Calculated properties

Crystal & Space group & Case & Theory & Remark & Result & measured \\
\hline
rhombohedral ScAlPAs & R3m, no. 160 & +0.5% biaxial strain in the (11-20) plane & DFT-PBEsol & without LO-TO splitting & highest zone-center phonon frequency 412 cm⁻¹ & - \\
double perovskite Ba2ErBiO6 & - & on the lattice of Ba2ErSbO6 & DFT-HSE06 & doubtful: the run may have ended in a false, metastable or unconverged electronic or spin state & density of states within about 0.2 eV of the Fermi level 0.218 states/eV per atom; spin polarisation near the Fermi level -99.99 %; largest spin moment on one atom 3.119 μB & - \\
Ga2NAs & P3m1 & - & DFT-r2SCAN & doubtful & Drude plasma energy (along c) 1.791 eV; resistivity times mean free path, ρλ (along c) 103.7 10⁻¹⁶ Ω m² & - \\
orthorhombic HfSi2GeS8 & Cmm2, no. 35 & - & DFT (LDA) & - & formation energy -0.64 eV per atom & - \\
hexagonal LuSc3B8 & P6/mmm, no. 191 & - & DFT-HSE06 & - & bulk modulus 196 GPa & - \\
trigonal SrRuTeO6 & P312, no. 149 & - & TPSSh & - & calculated band gap 1.18 eV & - \\
cubic Cu2Sn & Fd-3m, no. 227 & - & DFT-PBEsol & - & formation energy 0.02 eV per atom & - \\
rhombohedral KErS2 & R-3m, no. 166 & - & HSEsol & not the ground state & calculated band gap 3.03 eV & - \\
tetragonal CeNI & P4/nmm, no. 129 & - & rVV10 & - & lattice constant a 4.049 Å; lattice constant c 9.195 Å; density 6.191 g/cm³; mean distance to the nearest neighbour 2.701 Å & - \\
orthorhombic IrNi5 & Cmmm, no. 65 & - & SevenNet-l3i5 (machine-learned potential) & - & bulk modulus 243 GPa & - \\
monoclinic ordered PbSe0.5Te0.25S0.25 & Cm, no. 8 & - & PET-OMAD-S (machine-learned potential) & - & shear modulus (Hill average) 23.52 GPa; Young's modulus (Hill average) 60.52 GPa; highest zone-centre vibration of the computed cell 168.2 cm⁻¹; energy of mixing from Pb2SeTe and Pb2SeS in the C2/m structure 4.845 meV/atom; Poisson's ratio (Hill average) 0.286; longitudinal speed of sound in a polycrystal 3.091 km/s & - \\
Au2Al2SSe3 & C2 & - & TPSS & - & calculated band gap 1.98 eV & - \\
orthorhombic ZrMoS4 & Pmmn, no. 59 & - & DFT (LDA) & doubtful: it includes the strain energy of another functional's geometry & formation energy -1.19 eV per atom & - \\
Ca2GeO4 & Ama2 & - & SevenNet-l3i5 (machine-learned potential) & - & volume 13.9 Å³ per atom & Ca2GeO4 (Pnma): volume 14.46 Å³/atom (295 K, diffraction) \\
Ir3Co & Pm-3m & on the lattice of Ir3Rh & DFT-r2SCAN & - & density of states within about 0.2 eV of the Fermi level 1.011 states/eV per atom; spin polarisation near the Fermi level -7.09 %; largest spin moment on one atom 2.064 μB; Drude plasma energy (mean over directions) 6.667 eV; resistivity times mean free path, ρλ (mean over directions) 5.963 10⁻¹⁶ Ω m² & - \\
trigonal Al3BAs3Sb & P3m1, no. 156 & on the lattice of Al3BP3Sb & MACE-MPA-0 (machine-learned potential) & - & lowest optical phonon at the zone centre (negative if imaginary) 43.01 cm⁻¹ & - \\